| formula | symmetry | case | theory | calculated bandgap energy [eV] | experiment |
|---|---|---|---|---|---|
| CdGa2O4 | Fd-3m | on the lattice of ZnGa2O4 | rVV10 | 1.91 | unstrained CdGa2O4 (Fd-3m): band gap = 3.5 eV (powder, diffuse reflectance) |